Calculated properties

Compound & Symmetry & Case & Theory & Remark & Result & measured \\
\hline
Yb3InC & No. 221 & - & r²SCAN & doubtful: two programs disagree under PBEsol & average volume per atom 25 A^3/atom & - \\
NiCo3Ge3Si & No. 146 & -2.4% (10-10) biaxial strain & r²SCAN+rVV10 & - & average DOS within approximately ±0.2 eV of the Fermi level 0.394 states/eV per atom; energy relative to the unstrained structure 15.43 meV per atom; average of the two in-plane principal stresses (tension taken as positive) -9.134 GPa & - \\
CuPN2 & No. 122 & +1.6% (100) biaxial strain & PBEsol & - & average electron effective mass 0.41 m₀ & - \\
Ta4Al & No. 69 & - & vdW-DF2 & doubtful: it includes the strain energy of another functional's geometry & enthalpy of formation 0.0 eV per atom & Ta4Al (phase not stated): formation enthalpy = -43.5 kJ/mol (298 K, Knudsen effusion mass spectrometry) \\
V6GePb & Pm-3 & at 6 GPa & MVS & - & optical reflectance for 589 nm light 60.93 %; n(589 nm) 3.356; extinction coefficient k at 589 nm 3.922; n(193 nm) 1.784; extinction coefficient k at 193 nm 2.018 & - \\
MnO & No. 166 & -2.4% (0001) biaxial strain & PBEsol & - & magnetic moment per atom 0.0 μ_B/atom & - \\
HfTaCoSi2 & I-4m2 & - & r²SCAN & doubtful & M_orb for the most magnetic atomic species 0.055 μB & - \\
Ra2Sr2SiGe & No. 115 & - & PET-MAD-S 1.6 (machine-learned potential) & - & isotropic shear modulus μ (Hill approximation) 13.89 GPa; Hill-averaged Young's modulus 35.94 GPa; elastic constant C11 46.63 GPa; elastic constant C12 29.01 GPa; elastic constant C13 11.43 GPa; elastic constant C33 64.35 GPa & - \\
BaGa2GeO6 & No. 148 & - & SCAN+rVV10 & - & average volume per atom 14 A^3/atom & - \\
U2CoPtSn & No. 26 & - & PBEsol & - & enthalpy of formation -0.3 eV per atom & - \\
HfSb & No. 198 & - & PBEsol & - & average DOS within approximately ±0.2 eV of the Fermi level 0.367 states/eV per atom; isotropic shear modulus μ (Hill approximation) 65.05 GPa; Hill-averaged Young's modulus 165.5 GPa; elastic constant C11 240.6 GPa; elastic constant C12 61.61 GPa; elastic constant C44 52.44 GPa & - \\
Sr2BaAsPO8 & R3m & - & r²SCAN & - & average electron effective mass 0.49 m₀ & - \\
Ag2InSbSe4 & No. 5 & - & HSE06 & - & calculated band gap E_g 1.3 eV & - \\
NiSe2 & No. 12 & (001) plane strained biaxially by +3.6%, remaining dimensions unchanged & r²SCAN+rVV10 & - & average DOS within approximately ±0.2 eV of the Fermi level 0.552 states/eV per atom & - \\
Sc2TiZnN & No. 123 & under uniaxial strain of -1.5% in the [001] direction & LDA & - & calculated band gap E_g 0.0 eV & - \\
Nb3Au & No. 129 & at the lattice parameters of Nb3Cu & MGGAC & - & calculated band gap E_g 0.0 eV & unstrained Nb3Au (A15, Pm-3n): band gap = 0 eV (a metal, no gap) \\
Cr6FePt5 & No. 71 & at the lattice parameters of Cr6FeCo5 & SCAN+rVV10 & doubtful: a control may not isolate what it is meant to, or may not be quite as described & average DOS within approximately ±0.4 eV of the Fermi level 0.980 states/eV per atom; spin polarization near E_F 25.41 %; maximum local spin moment 1.307 μB & - \\
HfMnPtRh & F-43m & - & PET-OMat-S (machine-learned potential) & - & average volume per atom 16 A^3/atom & - \\
Nb2TiN3 & No. 71 & +3% (100) biaxial strain & r²SCAN & - & length of lattice vector a 2.984 Å; unit-cell edge length b 4.478 Å; c lattice constant 9.612 Å; mass density 7.128 g cm⁻³; average nearest-neighbor distance ⟨d_NN⟩ 2.166 Å; shortest center-to-vertex distance in the Nb coordination polyhedron 2.227 Å & - \\
ZnNbF6 & No. 225 & -1.5% (001) biaxial strain & rSCAN & doubtful: the average over energy may be far from the value at the Fermi level itself, and can even change the other way & average DOS within approximately ±0.2 eV of the Fermi level 1.842 states/eV per atom & - \\
PdCl2 & No. 205 & - & PBEsol & - & average volume per atom 19 A^3/atom & PdCl2 (Pnnm): volume = 23.33 Å³/atom (diffraction) \\
VNb2Mo4 & No. 160 & - & PBEsol & - & average DOS within approximately ±0.2 eV of the Fermi level 0.940 states/eV per atom & - \\
C16H10ZnN4O2 & No. 2 & - & r²SCAN+D3(BJ) & - & calculated lowest direct bandgap 2.646 eV & - \\
WZn7 & No. 139 & at the lattice parameters of WNi7 & PBEsol & - & average nearest-neighbor distance ⟨d_NN⟩ 2.425 Å; average nearest-neighbor distance at the 12-coordinate Zn site 2.488 Å & - \\